| Formula | Symmetry | System | Method | Result | observed |
|---|---|---|---|---|---|
| YInSe3 | R3m, rhombohedral | - | DD-r2SCANH with spin-orbit coupling | excess of the least direct gap over the band gap by DD-r2SCANH 0.00 eV | - |
| Eu2MgZn | P4/mmm | - | r2SCAN+rVV10 | largest atomic moment 6.92 μB; magnetisation 0.00 T; size of the spin polarisation at Fermi level 0.00 %; lead of parallel spins over the best other order -74 meV per magnetic atom | - |
| V3O7 | I4/mmm, tetragonal | - | r²SCAN | bulk modulus 172 GPa | - |
| Th3ScN | Pm-3m, cubic | (221) face | r²SCAN | surface energy 1.34 J/m2 | - |
| ScGa3N4 | Cm | - | r²SCAN | volume 12.1 Å³/atom | - |
| Li3TaO4 | P2/c | - | r²SCAN | volume 9.3 Å³/atom | volume 9.40 Å³/atom (diffraction) |
| BiZrO4 | P-1, triclinic | (001) face | r²SCAN | surface energy 0.85 J/m2 | - |
| Ti4ZnN2 | Cmcm, orthorhombic | (130) face | RPBE | adsorption energy of O by RPBE -2.573 eV | - |
| Ti4CuO2 | P-3m1 | - | r²SCAN | formation energy -1.58 eV/atom | - |
| LaHgGa | P-6m2 | (10-11) surface | r²SCAN | surface energy 0.70 J/m2 | - |
| MgGa2SiN4 | Pmn21, orthorhombic | - | HSE06+D3 | magnetic moment 0.00 μB/atom | - |
| Sr4GaSb | Pmn21 | - | r2SCAN+rVV10 | shear modulus 15 GPa; Young's modulus 38 GPa | - |
| Pb24Ti7SiO40 | P1, triclinic | - | r2SCANh | formation energy -1.92 eV/atom | - |
| Fe5Si3 | P63/mcm, hexagonal | - | r2SCAN, with faces that a learned potential relaxed and DFT didn't | formation energy of a 5 nm particle, from slabs that a learned potential relaxed and DFT didn't -0.027 eV per atom | - |
| Al7BN8 | Cm, monoclinic | - | r2SCAN+rVV10 | magnetic moment 0.00 μB/atom | - |
| NaLaP2S6 | P-31c, trigonal | - | r²SCAN | bulk modulus 14 GPa | - |